DFT results

Fe3NiO4 (Pmmm), +2% biaxial strain in the (001) plane / GGA-PBEsol / mean atomic volume: 9.5 Å3/atom
rock salt PbTe / GGA-PBEsol / mean atomic volume: 33.2 Å3/atom [measured: volume = 33.90 Å³/atom (diffraction)]
tungstenite (WS2) (P63/mmc) / r²SCAN (remark: doubtful: it includes the strain energy of another functional's geometry) / E_f: -0.94 eV per atom [measured: formation enthalpy = -259.4 kJ/mol (C7, 298.15 K)]
H12CuSiN2O6 (P-1) / rev-vdW-DF2 / mh* (harmonic average over directions): 2.130 m₀ / largest on-site spin moment: 0.574 Bohr magnetons
VW2Ge3Si3 (Cm) / r2SCAN+SOC / D(E) averaged from about 0.2 eV below to about 0.2 eV above EF: 0.312 states/eV per atom
Pb3ZrSn2O9 (Pmm2) / GGA-PBEsol (remark: doubtful) / mh* (harmonic average over directions): 0.749 m₀
In3Ga5Se6S2 (P3m1), -1% biaxial strain in the (0001) plane / r2SCAN+D3(BJ) / theoretical energy gap: 1.43 eV
NbRuCoAl (P4mm), +1% uniaxial strain along [001] / SevenNet-0 (machine-learned potential) (remark: doubtful: it relaxed to a cell whose proportions differ from the given one's by over 8%) / E_strain: 0.306 meV/atom / applied uniaxial stress (σ > 0 for tension): 0.718 GPa
SrLaAlO4 (I4mm) / GGA-PBE / mean atomic volume: 13.0 Å3/atom
BP (P-6m2), -2% biaxial strain in the (0001) plane / GFN1-xTB (tight binding) / theoretical energy gap: 0.72 eV [measured: unstrained BP (zinc blende, F-43m): band gap = 2.0 eV]
Ti5CoSb2 (I4/mcm), -3% biaxial strain in the (100) plane / PET-OMAD-S (machine-learned potential) / E_strain: 20.86 meV/atom / half-trace of the in-plane stress tensor (compression negative): -7.010 GPa
Sn3Se2Te (P-3m1), +1.5% biaxial strain in the (0001) plane / rSCAN / mean atomic volume: 29.2 Å3/atom
SnSiO4 (Cmmm), +2.4% biaxial strain in the (010) plane, other dimensions held / GGA-PBEsol / E_strain: 24.04 meV/atom / half-trace of the in-plane stress tensor (compression negative): 15.54 GPa
ZnHgTe2 (P-4m2) / Stillinger-Weber (force field) / mean atomic volume: 30.9 Å3/atom
Cs (Im-3m), +3% biaxial strain in the (111) plane / PBE+SOC / D(E) averaged from about 0.2 eV below to about 0.2 eV above EF: 0.897 states/eV per atom / ⟨vF⟩: 7.053 10⁵ m/s / half-trace of the in-plane stress tensor (compression negative): 0.374 GPa
V2TaNbO8 (Imm2), -1.6% uniaxial strain along [010] / PET-OMat-S (machine-learned potential) / E_strain: 3.573 meV/atom / applied uniaxial stress (σ > 0 for tension): -6.145 GPa
WMoS2Se2 (P3m1), +1.5% biaxial strain in the (0001) plane, other dimensions held / PET-MAD-S 1.6+D3(BJ) (machine-learned potential) / E_strain: 6.470 meV/atom / half-trace of the in-plane stress tensor (compression negative): 3.512 GPa
Co2Cu2Al (Imm2) / r²SCAN / D(E) averaged from about 0.2 eV below to about 0.2 eV above EF: 0.555 states/eV per atom / near-EF spin polarization: -49.12 % / largest on-site spin moment: 1.810 Bohr magnetons
TiNbFe4 (F-43m) / SevenNet-0 (machine-learned potential) / mean atomic volume: 13.0 Å3/atom
Mg3PbF8 (Cmmm) / PET-MAD-S 1.6 (machine-learned potential) / E_f: -3.33 eV per atom
Cd3ZnS4 (Cm), -1.2% uniaxial strain along [100] / GGA-PBEsol / mh* (harmonic average over directions): 0.360 m₀ / E_strain: 0.674 meV/atom / applied uniaxial stress (σ > 0 for tension): -0.703 GPa
Hf3ZrO8 (P-42m), -3.6% biaxial strain in the (001) plane / PET-MAD-S 1.6+D3(BJ) (machine-learned potential) / E_strain: 57.44 meV/atom / half-trace of the in-plane stress tensor (compression negative): -24.23 GPa
Ta2WN3 (P-62m) / MACE-MPA-0 (machine-learned potential) / bulk modulus: 352 GPa
ottemannite Sn2S3 (Pnma), +3% biaxial strain in the (010) plane / rVV10 / mh* (harmonic average over directions): 0.789 m₀ / E_strain: 6.197 meV/atom / half-trace of the in-plane stress tensor (compression negative): 1.240 GPa
GaAlBP3 (Cm) / rev-vdW-DF2 / mean atomic volume: 16.9 Å3/atom
CuGaTe2 (R3m) / PET-MAD-S 1.6 (machine-learned potential) / mean atomic volume: 27.6 Å3/atom
TiV4C3 (P63/mmc), at 5 GPa / WC / D(E) averaged from about 0.4 eV below to about 0.4 eV above EF: 0.732 states/eV per atom
HfZrB2 (P4/mmm) / SevenNet-0 (machine-learned potential) / E_f: -0.40 eV per atom
Hf3C2 (P63/mmc) / r²SCAN / mean atomic volume: 15.1 Å3/atom
Hf4TaC5 (R-3m) / PET-OMAD-S (machine-learned potential) / arithmetic mean of the Voigt and Reuss shear moduli: 170.3 GPa / modulus of elasticity (Hill average): 414.8 GPa / elastic stiffness c11: 462.3 GPa / elastic stiffness c12: 122.3 GPa / elastic stiffness c13: 151.8 GPa / elastic stiffness c33: 427.7 GPa
NbReS4 (P-6m2) / LDA / D(E) averaged from about 0.2 eV below to about 0.2 eV above EF: 0.760 states/eV per atom
Y2PbSnO6 (R-3), on the lattice of La2PbSnO6 / HSEsol / theoretical energy gap: 3.98 eV